{"compound": "CsCNS(100) surface", "space_group": "Pnma", "system": "11.9 Å slab", "method": "PBE0@PBE", "valence band maximum below the vacuum level [eV]": 6.65}
{"compound": "lonsdaleite (C)", "space_group": "P63/mmc", "system": "(0001) surface, 10.4 Å film, hydrogen-capped", "method": "PBEsol", "valence band maximum below the vacuum level [eV]": 3.23}
{"compound": "ordered InSe0.5S0.5", "space_group": "P-3m1", "system": "atomically thin sheet, 2 layers thick", "method": "LDA", "valence band maximum below the vacuum level [eV]": 6.09}
{"compound": "Hf3ZrS4Se4", "space_group": "P3m1", "system": "atomically thin sheet, 1L", "method": "HSE06@PBE", "valence band maximum below the vacuum level [eV]": 6.20}
{"compound": "CdI2-type GeI2", "space_group": "P-3m1", "system": "atomically thin sheet, 2 layers thick", "method": "PBE", "valence band maximum below the vacuum level [eV]": 5.79}
{"compound": "Ga2SbBi(11-20) surface", "space_group": "R3m", "system": "4.5 Å slab", "method": "PBE", "valence band maximum below the vacuum level [eV]": 4.59}
{"compound": "SnPbGe2(11-20) surface", "space_group": "R3m", "system": "4.5 Å slab", "method": "PBE+D3(BJ)", "valence band maximum below the vacuum level [eV]": 4.39}
{"compound": "zinc blende CuCl(110) surface", "system": "5.8 Å slab", "method": "PBE", "remark": "doubtful: the cells may differ in a second way, such as a distortion that only some of them made, so their differences needn't come from the stated change", "valence band maximum below the vacuum level [eV]": 5.37}
{"compound": "InGaAlSb3(100) surface", "space_group": "Imm2", "system": "6.7 Å slab", "method": "HSE06", "valence band maximum below the vacuum level [eV]": 4.96}
{"compound": "orthorhombic ZnGeN2", "space_group": "Pna21", "system": "(100) surface, 11.0 Å film", "method": "HSE06@PBE", "valence band maximum below the vacuum level [eV]": 6.48}
{"compound": "As2SSe2", "system": "atomically thin sheet", "method": "PBEsol", "remark": "doubtful", "valence band maximum below the vacuum level [eV]": 5.19}
{"compound": "AlBN2(11-20) surface", "space_group": "P3m1", "system": "7.1 Å slab", "method": "LDA", "valence band maximum below the vacuum level [eV]": 5.26}
{"compound": "B1 MgO(110) surface", "system": "9.0 Å slab", "method": "PBE+D3(BJ)", "valence band maximum below the vacuum level [eV]": 4.68, "experimental value": "MgO (Fm-3m): ionisation energy 6.7 eV (MIES)"}
{"compound": "GePtS2Se2", "system": "atomically thin sheet", "method": "PBEsol", "valence band maximum below the vacuum level [eV]": 5.90}
{"compound": "3R-WS2", "space_group": "R3m", "system": "atomically thin sheet, 2 layers thick", "method": "LDA+SOC", "remark": "doubtful", "valence band maximum below the vacuum level [eV]": 5.49, "experimental value": "WS2 (R3m): ionisation energy 5.74 eV (film, 1 layer)"}
{"compound": "La2OS2(010) surface", "space_group": "Pnma", "system": "4.1 Å slab", "method": "PBE", "valence band maximum below the vacuum level [eV]": 5.24}
{"compound": "CdHgSTe(11-20) surface", "space_group": "P3m1", "system": "6.6 Å slab", "method": "PBEsol", "valence band maximum below the vacuum level [eV]": 5.57}
{"compound": "zinc blende Sn0.5Ge0.5(110) surface", "system": "H-passivated thin film, t = 6.5 Å", "method": "r2SCAN", "valence band maximum below the vacuum level [eV]": 4.76}
{"compound": "Bi5SbTe9", "space_group": "Cm", "system": "sheet, 1 layer", "method": "PBE0@PBE", "valence band maximum below the vacuum level [eV]": 5.77}
{"compound": "wurtzite BP(10-10) surface", "system": "11.0 Å slab", "method": "LDA", "valence band maximum below the vacuum level [eV]": 5.19}
{"compound": "Pb3S2Se(11-20) surface", "space_group": "P-3m1", "system": "8.4 Å slab", "method": "LAK", "valence band maximum below the vacuum level [eV]": 4.76}
{"compound": "ordered Mg0.5Zn0.5O(100) surface", "space_group": "Pmn21", "system": "9.8 Å slab", "method": "PBEsol", "valence band maximum below the vacuum level [eV]": 5.75}
{"compound": "ordered Sn0.25Ge0.75(11-20) surface", "space_group": "R3m", "system": "H-passivated thin film, t = 6.4 Å", "method": "LDA", "valence band maximum below the vacuum level [eV]": 4.70}
{"compound": "AgGaTe2", "space_group": "I-42d", "system": "(110) surface, 11.1 Å film", "method": "LDA", "valence band maximum below the vacuum level [eV]": 5.40}
{"compound": "ordered InTe0.5S0.5", "system": "atomically thin sheet", "method": "PBE+D3(BJ)", "remark": "doubtful", "valence band maximum below the vacuum level [eV]": 5.04}
{"compound": "3C-SiC(110) surface", "system": "H-passivated thin film, t = 9.3 Å", "method": "HSE06@PBE", "valence band maximum below the vacuum level [eV]": 5.71}
{"compound": "MgZn2S3(010) surface", "space_group": "Cm", "system": "11.5 Å slab", "method": "LDA", "valence band maximum below the vacuum level [eV]": 6.14}
{"compound": "CsI3(001) surface", "space_group": "Pnma", "system": "10.1 Å slab", "method": "PBE+D3(BJ)", "valence band maximum below the vacuum level [eV]": 5.91}
{"compound": "CaC2-II(010) surface", "space_group": "C2/c", "system": "8.2 Å slab", "method": "PBEsol", "valence band maximum below the vacuum level [eV]": 5.30}
{"compound": "ordered As2S1.5Se1.5", "space_group": "Cm", "system": "atomically thin sheet, 1L", "method": "HSE06@PBE", "valence band maximum below the vacuum level [eV]": 5.62}
{"compound": "CaCl2", "system": "(111)-oriented film, ≈8 Å thick, Cl → I substitution at the outermost Cl sites", "method": "r2SCAN", "valence band maximum below the vacuum level [eV]": 7.43}
{"compound": "Ge2TeSe", "system": "sheet", "method": "PBE", "valence band maximum below the vacuum level [eV]": 4.36}